Computed values

Q: What does DFT-PBEsol give for tetragonal Ti2Rh (I4/mmm) (under biaxial strain of -0.5% in the (100) plane)?
A: The N(E) within ~0.2 eV of E_F is 0.479 states/eV per atom, the average band velocity magnitude at E_F is 4.068 10⁵ m/s, the strain energy per atom is 0.706 meV per atom and the mean in-plane normal stress in the tension-positive convention is -1.492 GPa.

Q: What does DFT-HSE06 give for triclinic AlIn3N2PAs (P1) (-3% [001] uniaxial strain)?
A: The cell volume per atom is 18.6 A^3/atom.

Experimentally, Mg2Sn (Fm-3m) has a formation enthalpy of -75 kJ/mol, or -0.26 eV/atom (experimental value quoted from earlier work).
Task: estimate the r2SCAN+rVV10 result for Ni2In-type Mg2Sn.
Answer: E_f -0.02 eV per atom

Task: estimate the DFT-PBEsol result for monoclinic Sc2NbVO7 (Cm).
Answer: calculated E_gap 0.41 eV

Q: What does G0W0+BSE give for monoclinic MgHgS2 (C2/m) (in the MgHgSe2 lattice)?
A: The binding energy of the first direct exciton is 0.281 eV.

Q: What does DFT-r2SCAN give for ZrTi2N3 (R32)?
A: The theoretical density is 6.111 g/cm^3, the avg. NN distance r_NN is 2.152 Å, the a-axis length is 5.232 Å, the c is 15.74 Å and the mean bond length between the Ti site and its 6 nearest neighbours is 2.161 Å.

Task: estimate the r2SCAN+D3(BJ) result for monoclinic InGaBi2S2 (Cm) ([001], [010] shear strain component = +3.38%).
Answer: calculated E_gap 0.64 eV

Task: estimate the MS-B86bl result for trigonal HgCd3STe3 (P3m1).
Answer: E_f -0.39 eV per atom